| compound | symmetry | system | functional | remark | magnetic moment [μB per atom] | expt. |
|---|---|---|---|---|---|---|
| VPd3 intermetallic | Pm-3m | - | DFT (LDA) | - | 0.3 | - |
| Y2CrN (yttrium chromium nitride) | R-3m | - | DFT (r2SCAN) | - | 0.8 | - |
| CeZrPd2Sb2 (cerium zirconium palladium antimonide) | C2/m | ε_[11-20] = +3%, uniaxial | DFT (PBEsol) | - | 0.0 | - |
| ordered SrMnSn0.75Ge0.25 | I4mm | - | DFT (LDA) | not the ground state | 1.1 | - |
| CaVBr5Cl | P1 | - | DFT (LDA) | - | 0.1 | - |
| BaIrSiO6 | P312 | ε_[11-20] = +1%, uniaxial | hybrid DFT (HSE06) | - | 0.3 | - |
| Nd2AuZnSi2 | P-6m2 | - | DFT (PBEsol) | - | 1.2 | - |
| Ti3WAu2 intermetallic | P4/mmm | - | vdW-DF-cx | doubtful | 0.2 | - |
| FeSi-type MnSi | - | +2.25% (001) biaxial strain | v2-sregTM | - | 0.9 | unstrained MnSi (B20, P213): saturation moment per atom 0.2 μB (spontaneous moment per Mn; helimagnetic in zero field) |
| Ca2Co3Pt | R-3m | - | hybrid DFT (HSE06) | doubtful: the run may have ended in a false, metastable or unconverged electronic or spin state | 0.9 | - |
| HfZr2VN4 | Pmmm | on the lattice of HfZr2TiN4 | BEEF-vdW | - | 0.0 | - |
| Ru2Co3 | C2/m | - | DFT (r2SCAN) | - | 1.2 | - |
| FeCo2PdN | P4/mmm | - | hybrid DFT (HSE06) | - | 1.4 | - |
| CoPdPt2N | P4/mmm | on the lattice of CoPdNi2N | DFT (r2SCAN) | - | 0.4 | - |
| CuC2N2S2 | P-1 | - | LDA+U | not the ground state | 0.1 | - |
| CoNi5 intermetallic | P4/mmm | - | DFT (PBEsol) | - | 0.8 | - |
| CrCo2In Heusler alloy | - | in the unit cell of TiCo2In | DFT (LDA) | - | 0.8 | unstrained CrCo2In (Fm-3m): saturation moment per atom 0.295 μB (at 4.2 or 5 K) |
| Co3Ni intermetallic | Pm-3m | - | DFT (LDA) | - | 1.4 | - |
| Nd3BaN (neodymium barium nitride) | Pm-3m | - | HISS | - | 2.3 | - |
| L12 FePd3 | Pm-3m | - | WC | - | 1.1 | saturation moment per atom 1.147 μB (experimental moment per unit cell) |
| CrIrAu2 intermetallic | P4/mmm | - | DFT (r2SCAN) | - | 0.8 | - |
| VSeTe | C2/m | - | PBEsol+SOC | - | 0.2 | - |
| Fe7Pd intermetallic | R-3m | - | DFT (LDA) | - | 2.2 | - |
| AgNi2VS4 (silver nickel vanadium sulfide) | P-42m | uniaxially strained by +2.4% along [110], zero transverse strain | OFR2 | - | 0.2 | - |
| hcp Co | - | ε_[1-100] = +1%, uniaxial | DFT (PBEsol) | - | 1.6 | unstrained Co (P63/mmc): saturation moment per atom 1.716 μB |
| B2 NiMn | - | ε_[001] = +1.5%, uniaxial | DFT (LDA) | - | 2.1 | - |
| Ta5Fe intermetallic | P4/mmm | - | TM | - | 0.1 | - |
| ordered VS0.5Se0.5Te | R3m | in the unit cell of Zr2SSeTe2 | hybrid DFT (HSE06) | - | 0.3 | - |
| Sc2MnAuC (scandium manganese gold carbide) | P4/mmm | - | optPBE-vdW | not the ground state | 0.4 | - |
| VSe2 (vanadium selenide) | R3m | at a pressure of 4 GPa | MGGAC | - | 0.3 | - |
| pyrochlore Lu2V2O7 | Fd-3m | -1.2% uniaxial strain along [110] | hybrid DFT (HSE06) | - | 0.2 | unstrained Lu2V2O7 (pyrochlore, Fd-3m): saturation moment per atom 0.169 μB (4.2 K) |
| ScTiAg2 intermetallic | Pmma | - | PBEsol+SOC | - | 0.2 | - |